Computed values

L21 Ru2MnGa / LAK (remark: in its own antiferromagnetic order) / net magnetization: 0.00 Bohr magnetons per atom
C15 ScCo2 / HSE06+D3 (remark: in its own antiferromagnetic order) / net magnetization: 0.00 Bohr magnetons per atom
CuAs2O4 [#135] / vdW-DF-cx / net magnetization: 0.14 Bohr magnetons per atom; vs measured: saturation moment per atom = 0.15 μB (tetragonal trippkeite (schafarzikite type), 1.85 K, SQUID magnetization)
GdVO4 [#141] / HSE06+D3 (remark: in its own antiferromagnetic order) / net magnetization: 0.00 Bohr magnetons per atom
α-Sr / PBE+D3 / net magnetization: 0.00 Bohr magnetons per atom
CoGa3 [P42/mnm] / rev-vdW-DF2 / net magnetization: 0.00 Bohr magnetons per atom
L21 Cu2MnAl / rev-vdW-DF2 / net magnetization: 0.86 Bohr magnetons per atom; vs measured: saturation moment per atom = 0.9 μB (single crystal, 4 K, vibrating sample magnetometer)
rock-salt MnO [Fm-3m] / vdW-DF2 (remark: in its own antiferromagnetic order) / net magnetization: 0.00 Bohr magnetons per atom
half-Heusler MnNiSb [#216] / MS2 / net magnetization: 1.34 Bohr magnetons per atom; vs measured: net moment = 1.34 μB/atom (at 5 K, by SQUID magnetometry, on a polycrystal of several large grains)
Cr2AlC MAX phase [P63/mmc] / SCAN (remark: in its own antiferromagnetic order) / net magnetization: 0.00 Bohr magnetons per atom
MnP-type CrAs / BEEF-vdW (remark: in its own antiferromagnetic order) / net magnetization: 0.00 Bohr magnetons per atom; vs measured: CrAs (zincblende, F-43m): saturation moment per atom = 1.5 μB (film, 300 K, epitaxial on GaAs(001), field in plane, SQUID magnetometry)
Cu4O3 [#141] / HSE06+D3 (remark: in its own antiferromagnetic order) / net magnetization: 0.00 Bohr magnetons per atom